{"compound": "MnFe2PtNi2", "space_group": "P4mm", "method": "MACE-MPA-0 (machine-learned potential)", "volume per atom [Å³ per atom]": 13}
{"compound": "In2AlTeSe2", "space_group": "Cm", "system": "-3% biaxial strain in the (001) plane", "method": "PET-OMAD-S+D3(BJ) (machine-learned potential)", "volume per atom [Å³ per atom]": 27}
{"compound": "tetragonal Ti₄CrNi₃", "space_group": "P4/mmm, No. 123", "method": "PBEsol", "volume per atom [Å³ per atom]": 13}
{"compound": "orthorhombic ZrCoGe", "space_group": "Pnma, No. 62", "system": "(001) plane strained biaxially by +1%", "method": "r2SCAN", "volume per atom [Å³ per atom]": 16}
{"compound": "trigonal Ti₃MoCu₂", "space_group": "P-3m1, No. 164", "method": "EAM (force field)", "volume per atom [Å³ per atom]": 16}
{"compound": "monoclinic C₂HgN₂Se₂", "space_group": "P2₁/c, No. 14", "method": "rVV10", "volume per atom [Å³ per atom]": 22}
{"compound": "cubic TiCo₅", "space_group": "F-43m, No. 216", "method": "r2SCAN", "remark": "doubtful", "volume per atom [Å³ per atom]": 12}
{"compound": "rhombohedral Sn₄Si₃", "space_group": "R3m, No. 160", "system": "(0001) plane strained biaxially by -1%", "method": "r2SCAN", "volume per atom [Å³ per atom]": 28}
{"compound": "Ba2SnTe3", "space_group": "P-3m1", "method": "PET-OMat-S (machine-learned potential)", "volume per atom [Å³ per atom]": 41}
{"compound": "orthorhombic In₃GaTe₂S₂", "space_group": "F222, No. 22", "system": "pressurized to 4.5 GPa", "method": "MACE-MPA-0 (machine-learned potential)", "volume per atom [Å³ per atom]": 25}
{"compound": "trigonal SrNb₂O₆", "space_group": "P-31m, No. 162", "system": "(0001) plane strained biaxially by -2.4%", "experimental value": "unstrained SrNb2O6 (P21/c): volume 13.18 Å³/atom (diffraction)", "method": "r2SCAN", "volume per atom [Å³ per atom]": 14}
{"compound": "trigonal In₃BN₂P₂", "space_group": "P3m1, No. 156", "method": "PBEsol", "volume per atom [Å³ per atom]": 17}
{"compound": "rhombohedral ordered CdS₀.₄Te₀.₆", "space_group": "R-3m, No. 166", "method": "PBEsol", "volume per atom [Å³ per atom]": 24}
{"compound": "CeCoSi2", "space_group": "Cmcm", "method": "PBEsol", "volume per atom [Å³ per atom]": 16}
{"compound": "monoclinic CsRbPdSe₂", "space_group": "C2/m, No. 12", "system": "C2/m ordered phase, 71% dissimilar pairs", "method": "r2SCAN", "volume per atom [Å³ per atom]": 31}
{"compound": "CdI2-type NiO₂", "system": "uniaxially strained by -3% along [0001]", "method": "r2SCAN+D3(BJ)", "volume per atom [Å³ per atom]": 9}